orthorhombic samarium orthoaluminate by HSE => bulk modulus calculated with the HSE06 hybrid functional 198 GPa, shear modulus (HSE06) 124 GPa, Young's modulus E from the HSE06 hybrid functional 307 GPa [lab value: bulk modulus = 198 GPa (orthorhombic perovskite, Brillouin scattering), shear modulus = 123 GPa (perovskite, isotropic aggregate value)]